Calculated properties

We ran vdW-DF2 on full-Heusler Pd<sub>2</sub>TiSn and found that its lattice constant a is 6.649 Å. Measurements on it find a = 6.335 Å (cubic MnCu2Al-type full Heusler, 300 K, powder XRD).
When lanthanum oxytelluride (La<sub>2</sub>O<sub>2</sub>Te) (I4/mmm) is calculated with DFT-LDA, the volume is 21.0 Å³/atom. Experiment gives it a volume of 22.26 Å³/atom (diffraction).
When LiYbW2O8 (P2/c) is calculated with r²SCAN+D4, the volume is 11.8 Å³/atom. Experimentally, it has a volume of 11.82 Å³/atom (diffraction).
We ran revPBE on gallium(III) bromide (GaBr<sub>3</sub>) (P2<sub>1</sub>/c) (remark: it relaxed far from the starting structure) and found that its lattice constant a is 10.235 Å, its lattice constant b is 8.266 Å, its lattice constant c is 13.847 Å and its cell angle β is 110.08 degrees.
We ran GGA-PBE on Gd<sub>4</sub>GaSbS<sub>9</sub> (Aea2) (remark: in its own antiferromagnetic order) and found that its magnetic moment is 0.00 μB/atom.
When NiSO4·H2O (C2/c) is calculated with r²SCAN+rVV10, the elastic constant C33 is 106 GPa, the elastic constant C44 is 38.1 GPa and the elastic constant C66 is 15.6 GPa.
We ran PBE0 on Ba<sub>3</sub>Gd<sub>2</sub>P<sub>4</sub>S<sub>16</sub> (Pbcn) and found that its lattice constant a is 19.350 Å, its lattice constant b is 10.384 Å and its lattice constant c is 12.871 Å. When it is measured, a = 19.127, b = 10.28, c = 12.648 Å (293 K, diffraction, on the paper's own axes).
When Heusler Ni<sub>2</sub>TiIn is calculated with PBE+D3, the magnetic moment is 0.00 μB/atom.
When BaHo<sub>2</sub>CuO<sub>5</sub> (Pnma) is calculated with r²SCAN+U (remark: 4f levels left out), the calculated least direct gap is 2.15 eV.
We ran TASK on CuMnO<sub>2</sub> (C2/m) (geometry optimized at the r²SCAN+U level) and found that its calculated least direct gap is 0.85 eV.
We ran BLYP on zinc-blende indium(III) antimonide (F-43m) and found that its isotropic shear modulus is 18.1 GPa, its isotropic Young's modulus is 45.0 GPa, its isotropic Poisson's ratio is 0.244, its elastic constant C11 is 45.7 GPa, its elastic constant C12 is 21.0 GPa and its elastic constant C13 is 21.0 GPa. As measured, it has a shear modulus of 22.1 GPa (isotropic average of measured elastic constants), a Young's modulus of 61.9 GPa (zincblende, isotropic polycrystal average), a Poisson's ratio of 0.298 (isotropic average of measured elastic constants), a C11 of 69.18 GPa (zincblende, extrapolated to 0 K from 4.2 K, at 10 MHz, ultrasound) and a C12 of 36.7 GPa (ZnS type, single crystal, adiabatic).
We ran PBE+U on TiNiSb (F-43m) and found that its lattice constant a is 5.955 Å. In the lab, it shows a = 5.878 Å (diffraction).